We ran MS2 on Ba-I and found that its average volume per atom is 64 A^3/atom. Experiment gives it a volume of 62.50 Å³/atom (5 K, diffraction).